Q: What does DFT (r2SCAN) give for Cu2WTe4 (I-42m)?
A: The volume is 29 Å³/atom.

Task: estimate the DFT (r2SCAN) result for AcAlO₃ (Pm3̄m, no. 221).
Answer: Wulff-averaged surface energy 1.57 J/m^2, flatness of the minimum-surface-energy crystal shape 1, elongation of the crystal's equilibrium form 1, Wulff crystal sphericity 0.97 and energy of formation for a particle 5 nanometres in size -3.457 eV atom⁻¹

Q: What does DFT (r2SCAN) give for the (11-28) surface of BaPtSb (P63/mmc)?
A: The γ_surf is 0.7 J/m^2.

Experimentally, ZrSi (Cmcm) has a volume of 17.49 Å³/atom (diffraction).
Q: What does DFT (r2SCAN) give for zirconium monosilicide (I4₁/amd, no. 141)?
A: The volume is 18 Å³/atom.

Task: estimate the DFT (r2SCAN) result for Hg₂Al₂C (R3̄m, no. 166).
Answer: formation energy from the elements 0.0 eV atom⁻¹

Q: What does DFT (r2SCAN) give for Gd₃BiO₃ (C2/m, no. 12)?
A: The modulus of rigidity is 44 GPa and the Young's modulus E is 114 GPa.

Q: What does hybrid DFT (HSE06) give for In₂Al₂TeS₅ (P3₁, no. 144)?
A: The volume is 26 Å³/atom.

Task: estimate the DFT (r2SCAN) result for the CaSb₂O₄ (110) surface (P4₂/mbc, no. 135).
Answer: VBM depth below vacuum 5.9 eV

Q: What does r2SCAN+rVV10 give for Rb2GdScO4 (P-31m) (remark: the magnetic order is undecided)?
A: The net spin moment is 0.3 μB per atom.

Task: estimate the DFT (r2SCAN) result for the Ga₇Al₉SiAs₁₅ (101̄1) surface (R3m, no. 160).
Answer: r2SCAN E_ads(NH₃, molecular) -1.56 eV

Task: estimate the hybrid DFT (HSE06) result for BeInAlSiN₄ (Pc, no. 7).
Answer: calculated min. direct gap 4.48 eV

Task: estimate the r2SCAN+rVV10 result for the (101) surface of Ag2CdSnSe2S2 (P21) (remark: perhaps lowered by a distortion).
Answer: γ_surf 0.5 J/m^2